First-principles data

GGA-PBEsol gives LaPt (P63/mmc) a ρλ figure of merit for basal-plane transport of 18.84 10⁻¹⁶ Ω m² and a ρ0 × λ (∥ c) of 10.20 10⁻¹⁶ Ω m². LDA gives Cu2HgPbS4 (I-42m) (at 1 GPa) a density of electronic states g(E) within roughly 0.2 eV on either side of the Fermi level of 0.271 states/eV per atom. optB86b-vdW predicts that Na5LiTePo2 (Imm2) has an electron effective mass of 0.17 m_e. HSE gives LaRhAs (P63/mmc) (remark: without LO-TO splitting) a top zone-centre optical mode of 240 cm^-1. HSE06+D3(BJ) gives VF5 (Cc) (P = 2 GPa) a calculated band-gap energy of 5.4 eV. HSE gives AgAl5 (P4/mmm) a density of electronic states g(E) within roughly 0.2 eV on either side of the Fermi level of 0.322 states/eV per atom. r2SCAN+D3(BJ) predicts that Sn4ZrS4Se6 (P3m1) has a mean atomic volume of 25 Å³ per atom. MACE-MPA-0 (machine-learned potential) predicts that epsilon-Au3In (-0.75% isotropic strain within the (001) plane) has a mean atomic volume of 19 Å³ per atom. In the lab, unstrained Au3In (Pmmn) shows a volume of 17.98 Å³/atom (diffraction). GGA-PBEsol predicts that NaGaH4 (F-43m) has a bulk modulus B of 15 GPa. r²SCAN gives Rh4NiAu (P4/mmm) a density of electronic states g(E) within roughly 0.2 eV on either side of the Fermi level of 1.516 states/eV per atom, a Hill shear modulus of 99.46 GPa, a modulus of elasticity (Hill average) of 261.8 GPa, a single-crystal elastic constant C11 of 393.4 GPa, a single-crystal elastic constant C12 of 145.8 GPa and a single-crystal elastic constant C13 of 191.6 GPa. r²SCAN predicts that Mg8SeTe7 (P3m1) has a volumetric mass density of 3.690 g cm⁻³, a mean nearest-neighbor separation of 2.752 angstrom, a length of lattice vector a of 4.533 angstrom, a c of 29.51 angstrom and an average distance from the Mg site to its 4 nearest neighbors of 2.774 angstrom. PET-OMAD-S (machine-learned potential) predicts that TiNbWAl (I4/mmm) has a mean atomic volume of 16 Å³ per atom. r²SCAN gives Pd5Pb7 (I4mm) (remark: without LO-TO splitting) a top zone-centre optical mode of 148 cm^-1. rVV10 gives HfPbS3Te (P3m1) (remark: without LO-TO splitting) a top zone-centre optical mode of 306 cm^-1. GGA-PBEsol gives ScZrRuIr (F-43m) a density of electronic states g(E) within roughly 0.2 eV on either side of the Fermi level of 0.255 states/eV per atom, a Hill shear modulus of 85.41 GPa, a modulus of elasticity (Hill average) of 223.0 GPa, a single-crystal elastic constant C11 of 314.8 GPa, a single-crystal elastic constant C12 of 129.5 GPa and a single-crystal elastic constant C44 of 80.89 GPa. PET-MAD-S 1.6 (machine-learned potential) gives CdZn3STe3 (R3m) a single-crystal elastic constant C44 of 19.33 GPa, a Voigt-Reuss-Hill Poisson ratio ν_VRH of 0.303, a polycrystalline longitudinal sound velocity of 3.795 km/s, a S-wave velocity of the polycrystalline material of 2.016 km/s and a Debye temperature from elastic constants of 221.9 K. PET-OMat-S (machine-learned potential) predicts that HfZn2Si (P4/mmm) has a formation enthalpy of -0.3 eV atom⁻¹. TASK predicts that wolframite-type NiWO4 (-1% isotropic strain within the (001) plane) (remark: not the ground state) has a largest on-site spin moment of 1.703 Bohr magnetons. When NiWO4 (P2/c) is measured, the ordered moment is 2.25 μB (for Ni, by neutron diffraction, on a single crystal). GGA-PBEsol gives SrSc2S4 (I422) (on the lattice of SrAl2S4) a lowest optical-branch frequency at the BZ center (negative for an imaginary mode) of 47.09 cm^-1. GGA-PBEsol predicts that Ba4YLu3O10 (C2) has a S-wave velocity of the polycrystalline material of 2.552 km/s and a Debye temperature from elastic constants of 326.0 K. GW (G0W0@PBEsol) gives CaF2-type NiSi2 (+2.25% isotropic strain within the (110) plane) a calculated band-gap energy of 0.0 eV. GGA-PBEsol gives Cs2NaCdF6 (Fm-3m) (+3.6% biaxial strain in the (001) plane) a mean atomic volume of 18 Å³ per atom. GGA-PBEsol gives AlAsO4 (F-43m) a Hill shear modulus of 31.26 GPa, a modulus of elasticity (Hill average) of 85.45 GPa, a single-crystal elastic constant C11 of 128.5 GPa, a single-crystal elastic constant C12 of 95.86 GPa and a single-crystal elastic constant C44 of 48.27 GPa. PET-OMat-S (machine-learned potential) gives LaPtSi (I41md) (-0.5% isotropic strain within the (001) plane) a mean atomic volume of 22 Å³ per atom. LDA predicts that Ba2AlTaO6 (Fm-3m) (P = 4 GPa) has a lowest optical-branch frequency at the BZ center (negative for an imaginary mode) of 145.6 cm^-1, a mean high-frequency relative permittivity of 4.713, a static refractive index n(0) averaged over directions of 2.171 and an extraordinary minus ordinary refractive index of 0.000. r2SCAN+SOC predicts that Ti2Sn (P63/mmc) (P = 8 GPa) (remark: doubtful: the average over energy may be far from the value at the Fermi level itself, and can even change the other way) has a density of electronic states g(E) within roughly 0.2 eV on either side of the Fermi level of 0.418 states/eV per atom. r²SCAN gives ZnHgS2 (Pmn21) a hole effective mass (harmonic mean over directions) of 0.288 m_e, a maximum zone-centre vibrational frequency of the computational cell of 326.8 cm^-1 and an energy relative to the composition-weighted average of ZnS and HgS in their P42/mnm forms of 33.00 meV atom⁻¹. SCAN predicts that IrRhP2S2 (P21) (remark: doubtful: it includes the strain energy of another functional's geometry) has an energy relative to the composition-weighted average of IrPS and RhPS in their P213 forms of -0.891 meV atom⁻¹. HSE predicts that InGaBP3 (P3m1) (-1% isotropic strain within the (0001) plane) has a calculated Eg (direct) of 0.967 eV, an E_strain of 2.248 meV atom⁻¹ and a mean in-plane stress (negative in compression) of -1.879 GPa. r²SCAN predicts that Rh2CuAl5 (Pm) has a density of electronic states g(E) within roughly 0.2 eV on either side of the Fermi level of 0.258 states/eV per atom. GGA-PBEsol gives Y6Co4NiPd (I4/mmm) (+2.4% uniaxial strain along [100]) a density of electronic states g(E) within roughly 0.4 eV on either side of the Fermi level of 0.623 states/eV per atom, a spin polarization near EF of -5.17 %, a largest on-site spin moment of 0.769 Bohr magnetons, an E_strain of 3.236 meV atom⁻¹ and a σ (uniaxial, tension positive) of 2.391 GPa. r2SCAN+SOC gives Tl2PdF3Br (Amm2) a formation enthalpy of -1.5 eV atom⁻¹.